Calculated properties

W2MoS6 (P3m1), +1.5% (0001) biaxial strain by r2SCAN+D3(BJ) => unit-cell parameter a 3.217 Å, cell length c 18.40 Å, density ρ 6.603 g/cm³, average nearest-neighbour interatomic distance 2.414 Å, smallest first-neighbour distance of sulfur 2.411 Å, largest S–ligand distance in the first coordination shell 2.415 Å
In2GaAlO6 (R3) by GGA-PBEsol => unit-cell parameter a 5.177 Å, cell length c 14.05 Å, density ρ 6.451 g/cm³, average nearest-neighbour interatomic distance 1.964 Å, smallest first-neighbour distance of gallium 1.954 Å, largest Ga–ligand distance in the first coordination shell 2.071 Å
Y2CdSe4 (Fd-3m), P = 1.5 GPa by LDA => unit-cell parameter a 11.39 Å, density ρ 5.442 g/cm³, average nearest-neighbour interatomic distance 2.637 Å, smallest first-neighbour distance of yttrium 2.786 Å, largest Y–ligand distance in the first coordination shell 2.786 Å, relative volume variation -2.184 %; vs observed: Y2CdSe4 (Fd-3m) at ambient pressure: a = 11.66 Å (experimental value from ICSD)
ordered Hf0.5Zr0.5N (P4/mmm) by GGA-PBEsol => unit-cell parameter a 3.197 Å, cell length c 4.526 Å, density ρ 10.69 g/cm³, average nearest-neighbour interatomic distance 2.260 Å, smallest first-neighbour distance of nitrogen 2.260 Å, largest N–ligand distance in the first coordination shell 2.263 Å
niobium phosphide (I41md) by GGA-PBE => unit-cell parameter a 3.342 Å, cell length c 11.45 Å, density ρ 6.435 g/cm³, average nearest-neighbour interatomic distance 2.542 Å; vs observed: a = 3.33, c = 11.38 Å (NbAs type), density = 6.5 g/cm³ (tetragonal, 298 K)
AgCuBr2 (R3m), +2.25% uniaxial strain along [0001] by GGA-PBE => unit-cell parameter a 4.137 Å, cell length c 21.91 Å, density ρ 5.080 g/cm³, average nearest-neighbour interatomic distance 2.535 Å, smallest first-neighbour distance of silver 2.691 Å, largest Ag–ligand distance in the first coordination shell 2.737 Å
In3P2As (Cm), -1% (001) biaxial strain by GGA-PBEsol => unit-cell parameter a 18.12 Å, lattice parameter b 4.168 Å, cell length c 8.479 Å, density ρ 5.129 g/cm³, average nearest-neighbour interatomic distance 2.549 Å, smallest first-neighbour distance of phosphorus 2.535 Å
CaCuV4O12 (P-1), +1.5% biaxial strain in the (001) plane by GGA-PBE => unit-cell parameter a 5.507 Å, lattice parameter b 7.114 Å, cell length c 7.216 Å, density ρ 3.225 g/cm³, average nearest-neighbour interatomic distance 1.765 Å, smallest first-neighbour distance of oxygen 1.635 Å
L12 MnNi3 by GGA-PBE => unit-cell parameter a 3.566 Å, density ρ 8.461 g/cm³, average nearest-neighbour interatomic distance 2.521 Å; vs observed: a = 3.59 Å (295 K)
ordered Hf0.6Zr0.4N (C2/m), uniaxially strained by -2.4% along [001] by GGA-PBE => unit-cell parameter a 10.05 Å, lattice parameter b 4.574 Å, cell length c 7.030 Å, density ρ 11.19 g/cm³, average nearest-neighbour interatomic distance 2.230 Å, smallest first-neighbour distance of hafnium 2.211 Å
ordered Ge0.5Sn2.5N4 (Pm), +3% (001) biaxial strain by GGA-PBE => unit-cell parameter a 8.962 Å, lattice parameter b 3.511 Å, cell length c 8.713 Å, density ρ 5.519 g/cm³, average nearest-neighbour interatomic distance 2.010 Å, smallest first-neighbour distance of germanium 1.862 Å
Ba3SrCr4O12 (Pmmm) by PBE+U => unit-cell parameter a 3.955 Å, lattice parameter b 5.587 Å, cell length c 11.18 Å
SrCaZr2O6 (P4/mmm) by r²SCAN => unit-cell parameter a 4.130 Å, cell length c 8.258 Å, density ρ 4.788 g/cm³, average nearest-neighbour interatomic distance 2.230 Å
CaAl2Ge2 (P-3m1), +0.8% uniaxial strain along [0001] by GGA-PBE => unit-cell parameter a 4.199 Å, cell length c 7.217 Å, density ρ 3.606 g/cm³, average nearest-neighbour interatomic distance 2.658 Å, smallest first-neighbour distance of calcium 3.066 Å, largest Ca–ligand distance in the first coordination shell 3.066 Å; vs observed: unstrained CaAl2Ge2 (P-3m1): a = 4.175, c = 7.173 Å (powder, X-ray diffraction)
bismuth ferrite (R3m) by r²SCAN => unit-cell parameter a 5.613 Å, cell length c 7.077 Å, density ρ 8.071 g/cm³, average nearest-neighbour interatomic distance 1.975 Å; vs observed: BiFeO3 (R3c): density = 8.31 g/cm³ (polycrystal, pycnometer)
ordered Sn0.75Si0.25O2 (P2), uniaxially strained by +3% along [100] by GGA-PBEsol => unit-cell parameter a 4.724 Å, lattice parameter b 5.527 Å, cell length c 5.022 Å, density ρ 6.491 g/cm³, average nearest-neighbour interatomic distance 1.905 Å, smallest first-neighbour distance of oxygen 1.793 Å